First-principles data

compound, symmetry, system, functional, remark, result, measured
TiZrGe2O8, I-4, +1.2% equibiaxial strain in (001), optB86b-vdW, -, calculated Eg^dir 2.595 eV, -
In8CoY2, P4/mmm, in the Sc2CoIn8 lattice, GGA-PBEsol, -, elastic stiffness constant C33 156.9 GPa; elastic stiffness constant C44 44.13 GPa; isotropic Poisson ratio (VRH) 0.286; longitudinal sound velocity vl (polycrystalline) 4.327 km/s; polycrystalline shear wave velocity 2.370 km/s; elastic Debye temperature θD 284.9 K, -
Np, P4/nmm, +1.2% biaxial strain in the (001) plane, SevenNet-l3i5 (machine-learned potential), -, "strain energy 3.560 meV atom⁻¹; average in-plane normal stress (+ tensile, − compressive) 2.769 GPa", -
Zn4AuCdCa2, Pm, -, PET-MAD-S 1.6 (machine-learned potential), -, bulk modulus B0 59 GPa, -
Co2Lu2LaB2O3, I4/mmm, -, GGA-PBEsol, -, DOS within ~0.2 eV of EF 0.290 states/eV per atom, -
Ti2PtS6, P-3m1, -, rev-vdW-DF2, -, DOS within ~0.2 eV of EF 0.170 states/eV per atom; shear modulus (VRH average) 30.74 GPa; Hill-averaged Young's modulus 74.54 GPa; elastic stiffness constant C11 150.7 GPa; elastic stiffness constant C12 38.52 GPa; elastic stiffness constant C13 16.21 GPa, -
ordered Mg0.5Cd0.5S, P-4m2, -, r²SCAN, -, calculated bandgap energy 2.47 eV, -
Hf5Mn4Cu, P4/mmm, -, N12, -, average volume per atom 15.5 Å^3/atom, -
C3NH5Br, -, atomically thin sheet, r²SCAN, doubtful, hole effective mass mh* harmonically averaged over directions 4.565 m_0, -
AlFe7, Fm-3m, in the Ni7Al lattice, r²SCAN, -, net magnetization 2.21 μB per atom, -
gold trichloride, P21/c, uniaxial [100] strain of -0.5%, GW (G0W0 from r2SCAN), -, calculated bandgap energy 3.59 eV, -
CoMoTiNb, P4mm, -, PET-OMat-S (machine-learned potential), -, bulk modulus B0 176 GPa, -
Al2MnMo3C2, P3m1, -, GGA-PBEsol, -, average volume per atom 12.5 Å^3/atom, -
Ga2Ti6P, P-62m, -, PET-OMat-S (machine-learned potential), -, bulk modulus B0 128 GPa, -
sulphur dioxide, P42/mnm, -, rev-vdW-DF2, -, average volume per atom 10.4 Å^3/atom, "SO2 (Aea2): volume 18.45 Å³/atom (143 K, diffraction)"
CuNiCo, P3m1, -, optB88-vdW, -, net magnetization 0.68 μB per atom, -
ordered Sr0.8Ca0.2O, I4/m, -, B1WC, -, calculated bandgap energy 4.67 eV, -
Sn2CaBa3O9, P-3m1, -, vdW-DF2, -, calculated bandgap energy 0.00 eV, -
PbGe3Se2Te2, Fmm2, -, HSE, doubtful: it includes the strain energy of another functional's geometry, formation energy -0.15 eV/atom, -
ordered PdTe0.5Se1.5, Pc, +1.5% equibiaxial strain in (010), EV93, -, DOS within ~0.4 eV of EF 0.575 states/eV per atom, -
OsMnTa2, P4/mmm, -, PET-OMat-S (machine-learned potential), without LO-TO splitting, ω_max(Γ) 214 1/cm, -
VBa2O3, C2/m, in the Sr2VO3 lattice, HSE, -, net magnetization 0.00 μB per atom, -
As4Te3, R-3m, "+1.6% biaxial strain in (0001), no Poisson relaxation", HSE, -, calculated bandgap energy 0.00 eV, -
D019 InNi3, -, uniaxial [0001] strain of -2.4%, r²SCAN, -, net magnetization 0.20 μB per atom, -
monoclinic Cu2SiS3, -, +5.4% shear deformation between [100] and [010], HSE, -, mean nearest-neighbour distance 2.178 Å; shortest Si nearest-neighbour distance 2.085 Å; distance from Si to its farthest first-shell neighbor 2.238 Å, -
Ti4CrN4, I4/m, +3.6% biaxial strain in the (001) plane, HSE, -, "DOS within ~0.2 eV of EF 0.309 states/eV per atom; spin polarization near EF 11.77 %; largest atomic spin magnetic moment 2.908 μ_B; strain energy 32.49 meV atom⁻¹; average in-plane normal stress (+ tensile, − compressive) 13.08 GPa", -
ReCuPb2O6, Fm-3m, -, PET-OMat-S (machine-learned potential), -, lowest zone-center optical phonon frequency (negative if imaginary) -159.7 1/cm, -
GaFe6Ge2, P-62m, -, AM05, -, DOS within ~0.2 eV of EF 0.849 states/eV per atom; spin polarization near EF -46.21 %; largest atomic spin magnetic moment 2.192 μ_B, -
IrCu5, Cmmm, -, PET-OMat-S (machine-learned potential), -, lowest zone-center optical phonon frequency (negative if imaginary) 123.8 1/cm, -
Co3V, P63/mmc, -1.5% equibiaxial strain in (0001), HSE, "doubtful: the average over energy may be far from the value at the Fermi level itself, and can even change the other way", DOS within ~0.4 eV of EF 0.336 states/eV per atom, -
HfAc2N2O2, I4/mmm, -, GGA-PBEsol, doubtful, electron effective mass m* 0.25 m_0, -
Zn5NiTi, P4/mmm, +2.4% equibiaxial strain in (001), r²SCAN, -, relative change in the (001) interplanar spacing -3.354 %, -